Computed values

tetragonal barium titanate (+3.6% shear deformation between [110] and [001]) was studied in DFT-PBEsol (remark: without LO-TO splitting), where its highest optical phonon frequency at Γ equals 543 cm⁻¹. Experimentally, unstrained BaTiO3 (P4mm) has a highest zone-centre phonon of 515 cm⁻¹ (single crystal, Raman). Within MACE-MPA-0+D3(BJ) (machine-learned potential), ordered NaTa₀.₅Nb₀.₅O₃ (P4/mmm, no. 123) (remark: without LO-TO splitting) is found to have a highest optical phonon frequency at Γ of 905 cm⁻¹.